Computed values

crystal, space group, system, measured, theory, result
GaAlNBi, P3m1, -, -, PET-MAD-S 1.6 (machine-learned potential), elastic constant C44 11.21 GPa; Poisson's ratio (Hill average) 0.313
tantalum iridium oxide (TaIr3O8), R-3, -, -, MACE-MPA-0 (machine-learned potential), elastic constant C44 116.0 GPa; Poisson's ratio (Hill average) 0.355; longitudinal speed of sound in a polycrystal 5.694 km/s; transverse speed of sound in a polycrystal 2.697 km/s; elastic Debye temperature 413.8 K
SrEu4Mg, P4/mmm, on the lattice of SrCa4Mg, -, MACE-MPA-0 (machine-learned potential), elastic constant C44 18.29 GPa; Poisson's ratio (Hill average) 0.222; longitudinal speed of sound in a polycrystal 2.607 km/s; transverse speed of sound in a polycrystal 1.559 km/s; elastic Debye temperature 149.5 K
Hf5C4N, R-3m, -, -, PET-OMat-S (machine-learned potential), elastic constant C44 181.2 GPa; Poisson's ratio (Hill average) 0.203; longitudinal speed of sound in a polycrystal 6.069 km/s; transverse speed of sound in a polycrystal 3.705 km/s; elastic Debye temperature 526.6 K
scandium ruthenium selenide (Sc6RuSe2), P-62m, -, -, SevenNet-0 (machine-learned potential), elastic constant C44 24.32 GPa; Poisson's ratio (Hill average) 0.368; longitudinal speed of sound in a polycrystal 4.797 km/s; transverse speed of sound in a polycrystal 2.189 km/s; elastic Debye temperature 270.9 K
intermetallic FeMnAl2, P4/mmm, -, -, SevenNet-0 (machine-learned potential), elastic constant C44 118.6 GPa; Poisson's ratio (Hill average) 0.302; longitudinal speed of sound in a polycrystal 6.518 km/s; transverse speed of sound in a polycrystal 3.470 km/s; elastic Debye temperature 502.1 K
CuAl2 (copper dialuminide), I4/mmm, -, "CuAl2 (I4/mcm): Poisson's ratio 0.34 (4.2 K, ultrasonic pulse-echo)", EAM (force field), elastic constant C44 50.53 GPa; Poisson's ratio (Hill average) 0.337
strontium ruthenium selenide (SrRu2Se6), P-31m, -, -, MACE-MPA-0 (machine-learned potential), elastic constant C44 24.84 GPa; Poisson's ratio (Hill average) 0.332; longitudinal speed of sound in a polycrystal 3.936 km/s; transverse speed of sound in a polycrystal 1.973 km/s; elastic Debye temperature 229.1 K
Nb2Ta5, I4/mmm, -, -, MACE-MPA-0 (machine-learned potential), elastic constant C44 11.28 GPa; Poisson's ratio (Hill average) 0.447; longitudinal speed of sound in a polycrystal 3.908 km/s; transverse speed of sound in a polycrystal 1.207 km/s; elastic Debye temperature 155.3 K
AgTaO3 (silver tantalate), Pm-3m, -, -, LDA, elastic constant C44 54.93 GPa; Poisson's ratio (Hill average) 0.327; longitudinal speed of sound in a polycrystal 6.261 km/s; transverse speed of sound in a polycrystal 3.173 km/s; elastic Debye temperature 461.0 K
Li8SF6, R-3, -, -, PET-MAD-S 1.6+D3(BJ) (machine-learned potential), elastic constant C44 20.31 GPa; Poisson's ratio (Hill average) 0.304; longitudinal speed of sound in a polycrystal 6.095 km/s; transverse speed of sound in a polycrystal 3.231 km/s; elastic Debye temperature 495.9 K
intermetallic Fe2PtNi9, P4/mmm, -, -, EAM (force field), elastic constant C44 116.5 GPa; Poisson's ratio (Hill average) 0.323; longitudinal speed of sound in a polycrystal 5.111 km/s; transverse speed of sound in a polycrystal 2.614 km/s; elastic Debye temperature 390.1 K
CaAu5, P6/mmm, -, -, r2SCAN, elastic constant C44 22.04 GPa; Poisson's ratio (Hill average) 0.370; longitudinal speed of sound in a polycrystal 3.347 km/s; transverse speed of sound in a polycrystal 1.522 km/s; elastic Debye temperature 186.3 K
Lu2Pd3ZnSi4, P-4m2, -, -, PBEsol, elastic constant C44 53.84 GPa; Poisson's ratio (Hill average) 0.345; longitudinal speed of sound in a polycrystal 4.829 km/s; transverse speed of sound in a polycrystal 2.346 km/s; elastic Debye temperature 309.7 K
intermetallic Mn3Co4Pt3, P3m1, -, -, MACE-MPA-0 (machine-learned potential), elastic constant C44 54.35 GPa; Poisson's ratio (Hill average) 0.289; longitudinal speed of sound in a polycrystal 4.582 km/s; transverse speed of sound in a polycrystal 2.496 km/s; elastic Debye temperature 352.9 K
Zr4NbN5, R-3m, -, -, PET-OMat-S (machine-learned potential), elastic constant C44 165.2 GPa; Poisson's ratio (Hill average) 0.283; longitudinal speed of sound in a polycrystal 7.510 km/s; transverse speed of sound in a polycrystal 4.134 km/s; elastic Debye temperature 600.9 K
intermetallic Ca2MgCu4Ga3, P-4m2, -, -, PET-OMat-S (machine-learned potential), elastic constant C44 16.96 GPa; Poisson's ratio (Hill average) 0.373; longitudinal speed of sound in a polycrystal 4.103 km/s; transverse speed of sound in a polycrystal 1.846 km/s; elastic Debye temperature 234.1 K
intermetallic Y2Zn2Tl, P4/mbm, -, -, r2SCAN, elastic constant C44 54.00 GPa; Poisson's ratio (Hill average) 0.277; longitudinal speed of sound in a polycrystal 3.929 km/s; transverse speed of sound in a polycrystal 2.183 km/s; elastic Debye temperature 255.1 K
Co2Ag3, R-3m, -, -, SevenNet-l3i5 (machine-learned potential), elastic constant C44 31.10 GPa; Poisson's ratio (Hill average) 0.361; longitudinal speed of sound in a polycrystal 4.604 km/s; transverse speed of sound in a polycrystal 2.150 km/s; elastic Debye temperature 290.9 K
Ca3SO6, R-3, cell parameters taken from Ca3SeO6, -, MACE-MPA-0 (machine-learned potential), elastic constant C44 43.17 GPa; Poisson's ratio (Hill average) 0.215; longitudinal speed of sound in a polycrystal 6.654 km/s; transverse speed of sound in a polycrystal 4.010 km/s; elastic Debye temperature 565.7 K
strontium titanium nickel arsenide (SrTiNiAs2), I-4m2, -, -, MACE-MPA-0 (machine-learned potential), elastic constant C44 20.46 GPa; Poisson's ratio (Hill average) 0.315; longitudinal speed of sound in a polycrystal 4.372 km/s; transverse speed of sound in a polycrystal 2.275 km/s; elastic Debye temperature 276.6 K
intermetallic Ti2TaFe, I4/mmm, -, -, PET-OMat-S (machine-learned potential), elastic constant C44 63.61 GPa; Poisson's ratio (Hill average) 0.331; longitudinal speed of sound in a polycrystal 5.016 km/s; transverse speed of sound in a polycrystal 2.522 km/s; elastic Debye temperature 338.5 K
intermetallic Fe2CoPd9, P4/mmm, -, -, PET-OMat-S (machine-learned potential), elastic constant C44 91.04 GPa; Poisson's ratio (Hill average) 0.306; longitudinal speed of sound in a polycrystal 4.632 km/s; transverse speed of sound in a polycrystal 2.448 km/s; elastic Debye temperature 333.4 K
In3AgAs2Te2, P-4m2, -, -, PBEsol, elastic constant C44 24.65 GPa; Poisson's ratio (Hill average) 0.335; longitudinal speed of sound in a polycrystal 3.596 km/s; transverse speed of sound in a polycrystal 1.790 km/s; elastic Debye temperature 191.7 K